First-principles data

When CdHfF6 in R-3 is calculated with DFT-r2SCAN, the volume is 16.8 Å³/atom.
We ran r2SCAN+D4 on tetradymite-type Sb2Te2Se and found that its volume is 31.3 Å³/atom. Measurements on it find a volume of 30.32 Å³/atom (302 K, diffraction).
When Li2ZrP2 in P-3m1 is calculated with HSE06+D3, the volume is 15.8 Å³/atom.
When Rb2AuBi in Cmcm is calculated with DFT-r2SCAN, the volume is 39.8 Å³/atom.
When PrOs2B2 in Fddd is calculated with DFT-r2SCAN, the volume is 15.2 Å³/atom.
We ran DFT-r2SCAN on Th2Pb in Pnma and found that its volume is 31.2 Å³/atom.
When perovskite-type YRh3B in Pm-3m is calculated with DFT-r2SCAN, the volume is 14.6 Å³/atom. In experiments on it, the volume is 14.44 Å³/atom (diffraction).
We ran DFT-r2SCAN on Ti2Se2S in P21/m and found that its volume is 20.2 Å³/atom.
When CaCuH3 in Pm-3m is calculated with DFT-r2SCAN, the volume is 9.3 Å³/atom.
When Zr3Zn in I4/mmm is calculated with DFT-r2SCAN, the volume is 20.6 Å³/atom.
When Na3NbO4 in C2 is calculated with DFT-r2SCAN, the volume is 12.0 Å³/atom. Measurements on Na3NbO4 (C2/m) find a volume of 12.16 Å³/atom (20 K, diffraction).
When RaPt2O4 in Pnma is calculated with DFT-r2SCAN, the volume is 16.4 Å³/atom.
When P4S in Amm2 is calculated with HSE06+D3, the volume is 20.5 Å³/atom.
We ran r2SCAN+rVV10 on PbBr2 in Pnnm and found that its volume is 36.1 Å³/atom. Experimentally, PbBr2 (Pnma) has a volume of 30.32 Å³/atom (diffraction).
We ran r2SCAN+rVV10 on TlCuHfS3 in Cmcm and found that its volume is 20.9 Å³/atom.
We ran r2SCAN+rVV10 on Tl2MgSiSe4 in Cm and found that its volume is 27.8 Å³/atom.